{"compound": "tetragonal SrTiO3", "space_group": "I4/mcm", "system": "-1% uniaxial strain along [001]", "method": "PBEsol", "V/N [Å³/atom]": 12, "experiment": "unstrained SrTiO3 (I4/mcm): volume 11.84 Å³/atom (diffraction)"}
{"compound": "rutile stannic oxide", "space_group": "P42/mnm, no. 136", "system": "+1% (110) biaxial strain", "method": "r²SCAN+SOC", "V/N [Å³/atom]": 12, "experiment": "unstrained SnO2 (P42/mnm): volume 11.91 Å³/atom (diffraction)"}
{"compound": "In3As2Sb", "space_group": "P2/m, no. 10", "method": "PBEsol", "V/N [Å³/atom]": 24}
{"compound": "GeSiO4", "space_group": "C2", "system": "+3% biaxial strain in the (001) plane", "method": "SevenNet-l3i5 (machine-learned potential)", "V/N [Å³/atom]": 17}
{"compound": "In8Te2Se3S3", "space_group": "P3m1", "method": "PBE+D3(BJ)", "V/N [Å³/atom]": 29}
{"compound": "sodium niobium oxide", "space_group": "Pna21, no. 33", "system": "+1.5% (001) biaxial strain", "method": "PET-OMat-S+D3(BJ) (machine-learned potential)", "V/N [Å³/atom]": 12, "experiment": "unstrained NaNbO3 (Pbcm): volume 11.92 Å³/atom (diffraction)"}
{"compound": "Ni2NH", "space_group": "P-4m2, no. 115", "method": "PBE", "V/N [Å³/atom]": 8}
{"compound": "CaCuV4O12", "space_group": "P-1", "system": "-1.5% biaxial strain in the (001) plane", "method": "PBE", "V/N [Å³/atom]": 14}
{"compound": "NbAsP", "space_group": "Cm, no. 8", "system": "uniaxial strain ε = -1.5% along [010]", "method": "PBEsol", "V/N [Å³/atom]": 17}
{"compound": "AlRhTi", "space_group": "P3m1, no. 156", "method": "MACE-MPA-0 (machine-learned potential)", "V/N [Å³/atom]": 15}
{"compound": "AuCoSi2As2", "space_group": "R3m, no. 160", "method": "PBEsol", "V/N [Å³/atom]": 17}
{"compound": "MgNaRbF4", "space_group": "P4/mmm, no. 123", "method": "PBEsol", "V/N [Å³/atom]": 17}
{"compound": "Mo3Ni", "space_group": "P2/m, no. 10", "method": "EAM (force field)", "V/N [Å³/atom]": 15}
{"compound": "WMo6C7", "space_group": "Cm", "system": "+1% biaxial strain in the (100) plane", "method": "PET-OMat-S (machine-learned potential)", "V/N [Å³/atom]": 11}
{"compound": "Pd9Re", "space_group": "P-6m2, no. 187", "method": "LDA", "V/N [Å³/atom]": 14}
{"compound": "Au3Li", "space_group": "I4/mmm, no. 139", "method": "PBEsol", "V/N [Å³/atom]": 16, "experiment": "Au3Li (Pm-3m): volume 15.68 Å³/atom (diffraction)"}